Calculated properties

cubic trisilicon tetranitride by LDA → E_form -1.34 eV/atom [experiment: formation enthalpy -776 kJ/mol (powder, oxide melt drop solution calorimetry)]
Zr2TiN2O in I4/mmm by SevenNet-l3i5 (machine-learned potential) → G_VRH 84.71 GPa, Young's modulus (Voigt–Reuss–Hill average) 228.2 GPa, C11 315.2 GPa, C12 199.0 GPa, C13 177.8 GPa, C33 547.8 GPa
zinc blende gallium monoarsenide in No. 216 by PBEsol → orientationally averaged effective hole mass (harmonic average) 0.065 mₑ [experiment: hole mass 0.45 m_e (valence band mass)]
CoPtNi2 in No. 10 by EAM (force field) → softest optical mode frequency at q = 0 (negative if unstable) 98.55 1/cm
BaTiAg2Sb4 in No. 99 by PBEsol → DOS within ~0.2 eV of EF 0.557 states/eV per atom
HgZnSe2 in P3m1 by PBE0 → calculated Eg^dir 1.511 eV
rock salt muriate of potash by LDA → average volume per atom 28.0 Å3/atom [experiment: volume 31.15 Å³/atom (diffraction)]
AlB2-type TiB2 in P6/mmm by r2SCAN → volumetric mass density 4.504 g/cm3, ⟨dNN⟩ 1.958 angstrom, cell length a 3.028 angstrom, lattice parameter c 3.227 angstrom, average distance from the Ti site to its 12 nearest neighbors 2.379 angstrom [experiment: density 4.5 g/cm³ (hexagonal, hP3), a = 3.026 Å (hexagonal)]
Zr2TiVSi8 in P2 by PBEsol → DOS within ~0.4 eV of EF 0.313 states/eV per atom
ZrTi3Mo4Si8 in No. 5, -2.25% strain applied along the [100] axis by MACE-MPA-0 (machine-learned potential) (remark: doubtful: it relaxed to a cell whose proportions differ from the given one's by over 8%) → average volume per atom 15.6 Å3/atom
NaAsSSe in No. 160 by PET-OMAD-S+D3(BJ) (machine-learned potential) → average volume per atom 20.3 Å3/atom
HfSe2 (hafnium(IV) selenide), freestanding sheet by PW91 → average two-dimensional elastic modulus E2D 66.29 N/m
Au2AgIn2 in No. 156, 2 GPa by PBE+D3(BJ) → cell length a 3.026 angstrom, lattice parameter c 24.84 angstrom, volumetric mass density 12.33 g/cm3, ⟨dNN⟩ 2.931 angstrom, minimum distance from Au to its nearest neighbors 2.837 angstrom, longest Au bond length in the first coordination shell 3.039 angstrom
WMoO4 in No. 8 by PBE+D3(BJ) → static dielectric constant ε0 11.0
Cd4ZnSe4Te in No. 160, +1% strain applied along the [0001] axis by PBE → cell length a 4.362 angstrom, lattice parameter c 54.41 angstrom, volumetric mass density 5.326 g/cm3, ⟨dNN⟩ 2.650 angstrom, minimum distance from Cd to its nearest neighbors 2.678 angstrom, longest Cd bond length in the first coordination shell 2.861 angstrom
NbW2Mo2Si10 in No. 69, ε_biax = -0.8% in the (100) plane by PBE → DOS within ~0.4 eV of EF 0.204 states/eV per atom
Ni2Si (dinickel silicide) in No. 225 by LDA → DOS within ~0.2 eV of EF 0.707 states/eV per atom, average Fermi velocity 4.381 10⁵ m/s
Ge3Si3N8 in R3, -1% biaxial strain in the (0001) plane by MACE-MPA-0 (machine-learned potential) → average volume per atom 10.6 Å3/atom
YScInN3 in No. 156, shear strain of +2.4% between the [11-20] and [0001] directions by AM05 (remark: doubtful) → effective mass of electrons 0.48 mₑ
MnRuP2 in No. 11, ε_biax = -1.5% in the (100) plane by PBEsol → cell length a 5.505 angstrom, cell length b 2.909 angstrom, lattice parameter c 5.938 angstrom, volumetric mass density 7.612 g/cm3, ⟨dNN⟩ 2.276 angstrom, minimum distance from Mn to its nearest neighbors 2.250 angstrom
Zr2VIr3Si3 in No. 38 by RPBE → DOS within ~0.2 eV of EF 0.542 states/eV per atom, spin polarization near the Fermi level 9.61 %, maximum spin magnetic moment on a single atom 1.307 μ_B
Sn2PbSi in No. 160, lattice fixed to that of Sn2GeSi by PBEsol (remark: doubtful) → DOS within ~0.2 eV of EF 0.094 states/eV per atom
ZrTi3S8 in C222, -0.5% biaxial strain in the (001) plane by r2SCAN → DOS within ~0.4 eV of EF 0.132 states/eV per atom, elastic strain energy 0.398 meV per atom, average in-plane stress (tensile positive) -0.424 GPa
SmCo3P7 in No. 167 by PBE → cell length a 8.220 angstrom, lattice parameter c 17.40 angstrom
HfSiC2 in P3m1, -1% biaxial strain in the (11-20) plane by optB88-vdW → effective mass of electrons 0.56 mₑ
HfSnSiGeO8 in No. 119 by MACE-MPA-0 (machine-learned potential) → average volume per atom 11.4 Å3/atom
AlB2N3 in No. 42, 3 GPa by LAK → calculated Eg^dir 4.293 eV
MoSeTe in No. 160 by GW (G0W0@PBE) → calculated VBM–CBM gap 0.81 eV
W2MoO9 in P4/mmm, at 7.5 GPa by PBE → DOS within ~0.4 eV of EF 0.092 states/eV per atom
Al (aluminium) in No. 225 by r2SCAN → incompressibility 93 GPa [experiment: bulk modulus 75.2 GPa (isothermal)]
MgZnO2 in No. 166, ε_biax = +1.5% in the (0001) plane by PBE → orientationally averaged effective hole mass (harmonic average) 1.183 mₑ, elastic strain energy 4.316 meV per atom, average in-plane stress (tensile positive) 4.798 GPa
In4AlP2Sb3 in No. 44, (001) in-plane biaxial strain of +1%, no out-of-plane cell relaxation by MACE-MPA-0 (machine-learned potential) → elastic strain energy 2.114 meV per atom, average in-plane stress (tensile positive) 1.089 GPa